## In4GaP4As [R3m]
GFN1-xTB (tight binding) results
elastic constant C44: 20.69 GPa
Poisson's ratio (Hill average): 0.336
Vickers hardness (empirical estimate): 3.654 GPa
longitudinal speed of sound in a polycrystal: 4.575 km/s
transverse speed of sound in a polycrystal: 2.273 km/s
elastic Debye temperature: 257.0 K

## Al3PSb2 [P3m1]
GGA-PBEsol results
elastic constant C44: 24.95 GPa

## wurtzite InAs [P63mc]
GFN1-xTB (tight binding) results
elastic constant C44: 11.51 GPa
Poisson's ratio (Hill average): 0.371
Vickers hardness (empirical estimate): 2.248 GPa
longitudinal speed of sound in a polycrystal: 3.603 km/s
transverse speed of sound in a polycrystal: 1.630 km/s
elastic Debye temperature: 180.0 K
expt.: InAs (F-43m): Poisson's ratio = 0.282 (isotropic average of measured elastic constants), Knoop hardness = 3.8 GPa, longitudinal speed of sound = 4.28 km/s, transverse speed of sound = 2.35 km/s, Debye temperature = 249 K (bulk value)

## Ni2FeMn [I-4m2]
PET-OMat-S (machine-learned potential) results
elastic constant C44: 134.6 GPa
Poisson's ratio (Hill average): -0.055
longitudinal speed of sound in a polycrystal: 4.529 km/s
transverse speed of sound in a polycrystal: 3.285 km/s
elastic Debye temperature: 474.4 K

## ZnHgSeTe [R3m]
GGA-PBE results
remark: doubtful
elastic constant C44: 15.56 GPa
Poisson's ratio (Hill average): 0.321
longitudinal speed of sound in a polycrystal: 3.175 km/s
transverse speed of sound in a polycrystal: 1.632 km/s
elastic Debye temperature: 175.2 K

## ScIn3O6 [R3]
SevenNet-l3i5 (machine-learned potential) results
elastic constant C44: 60.59 GPa
Poisson's ratio (Hill average): 0.326
longitudinal speed of sound in a polycrystal: 6.171 km/s
transverse speed of sound in a polycrystal: 3.133 km/s
elastic Debye temperature: 445.3 K

## Ni9PtFe2 [P4/mmm]
MACE-MPA-0 (machine-learned potential) results
elastic constant C44: 128.1 GPa
Poisson's ratio (Hill average): 0.301
longitudinal speed of sound in a polycrystal: 5.842 km/s
transverse speed of sound in a polycrystal: 3.117 km/s
elastic Debye temperature: 458.8 K

## Mo
rSCAN results
elastic constant C44: 104.7 GPa
Poisson's ratio (Hill average): 0.302
longitudinal speed of sound in a polycrystal: 6.591 km/s
transverse speed of sound in a polycrystal: 3.511 km/s
elastic Debye temperature: 467.2 K
expt.: C44 = 110 GPa (single crystal, 293 K, ultrasonic), Poisson's ratio = 0.293 (fiber), longitudinal speed of sound = 6.29 km/s (293 K), transverse speed of sound = 3.348 km/s (sample density 10.09 g/cm3), Debye temperature = 450 K (compiled low-temperature limit)

## Bi2FeAlO6 [R3]
PET-OMat-S (machine-learned potential) results
remark: not the ground state
elastic constant C44: 48.06 GPa

## Zn2SeTe [P3m1]
Stillinger-Weber (force field) results
elastic constant C44: 28.31 GPa
Poisson's ratio (Hill average): 0.316
longitudinal speed of sound in a polycrystal: 4.722 km/s
transverse speed of sound in a polycrystal: 2.448 km/s
elastic Debye temperature: 276.7 K

## CrRe2 [P-3m1]
MACE-MPA-0 (machine-learned potential) results
elastic constant C44: 45.44 GPa
Poisson's ratio (Hill average): 0.375
longitudinal speed of sound in a polycrystal: 4.403 km/s
transverse speed of sound in a polycrystal: 1.966 km/s
elastic Debye temperature: 272.5 K

## wurtzite GaAs
GFN1-xTB (tight binding) results
elastic constant C44: 23.84 GPa

## fcc Ru
r2SCAN+rVV10 results
elastic constant C44: 262.2 GPa
Poisson's ratio (Hill average): 0.260
longitudinal speed of sound in a polycrystal: 6.963 km/s
transverse speed of sound in a polycrystal: 3.967 km/s
elastic Debye temperature: 551.5 K
expt.: Ru (P63/mmc): longitudinal speed of sound = 6530 m/s, Debye temperature = 555 K (compiled low-temperature limit); Ru (hcp, P63/mmc): Poisson's ratio = 0.25 (298 K, annealed), transverse speed of sound = 3740 m/s

## wurtzite GaSb [P63mc]
GGA-PBE results
remark: doubtful
elastic constant C44: 23.42 GPa
Poisson's ratio (Hill average): 0.247
Vickers hardness (empirical estimate): 4.127 GPa
longitudinal speed of sound in a polycrystal: 3.917 km/s
transverse speed of sound in a polycrystal: 2.272 km/s
elastic Debye temperature: 241.5 K
expt.: GaSb (F-43m): microindentation hardness = 469 kgf/mm², longitudinal speed of sound = 4.26 km/s (298 K), transverse speed of sound = 2.52 km/s, Debye temperature = 265 K (bulk value); GaSb (zincblende, F-43m): Poisson's ratio = 0.31

## Sb2S3 [R-3m]
PET-MAD-S 1.6+D3(BJ) (machine-learned potential) results
elastic constant C44: 23.08 GPa

## B2 ZnAu [Pm-3m]
rVV10 results
elastic constant C44: 38.69 GPa
Poisson's ratio (Hill average): 0.429
expt.: C44 = 66.6 GPa (single crystal, 0 K, resonant ultrasound spectroscopy)

## In2NP [P-4m2]
r²SCAN results
elastic constant C44: 48.93 GPa
Poisson's ratio (Hill average): 0.317
Vickers hardness (empirical estimate): 5.928 GPa
longitudinal speed of sound in a polycrystal: 5.096 km/s
transverse speed of sound in a polycrystal: 2.641 km/s
elastic Debye temperature: 322.9 K

## TaScBa2O6 [P4/mmm]
SevenNet-l3i5 (machine-learned potential) results
elastic constant C44: 82.80 GPa
Poisson's ratio (Hill average): 0.241
longitudinal speed of sound in a polycrystal: 6.137 km/s
transverse speed of sound in a polycrystal: 3.583 km/s
elastic Debye temperature: 485.6 K

## Hf3Si5C8 [P-4]
PET-OMAD-S (machine-learned potential) results
elastic constant C44: 87.47 GPa
Poisson's ratio (Hill average): 0.341
longitudinal speed of sound in a polycrystal: 6.412 km/s
transverse speed of sound in a polycrystal: 3.152 km/s
elastic Debye temperature: 457.4 K

## Nb4BCP2 [P-3m1]
SevenNet-0 (machine-learned potential) results
elastic constant C44: 90.77 GPa

## RuNiSi4 [R-3m]
MACE-MPA-0 (machine-learned potential) results
elastic constant C44: 21.37 GPa
Poisson's ratio (Hill average): 0.443
longitudinal speed of sound in a polycrystal: 5.830 km/s
transverse speed of sound in a polycrystal: 1.861 km/s
elastic Debye temperature: 259.4 K

## Li4In2GaAs [R-3m]
MACE-MPA-0 (machine-learned potential) results
elastic constant C44: 9.37 GPa

## BiPtGd [P42/mmc]
SevenNet-0 (machine-learned potential) results
elastic constant C44: 17.04 GPa
Poisson's ratio (Hill average): 0.394
longitudinal speed of sound in a polycrystal: 3.199 km/s
transverse speed of sound in a polycrystal: 1.339 km/s
elastic Debye temperature: 150.8 K

## InTe [P-6m2]
PET-MAD-S 1.6+D3(BJ) (machine-learned potential) results
elastic constant C44: 9.83 GPa
Poisson's ratio (Hill average): 0.267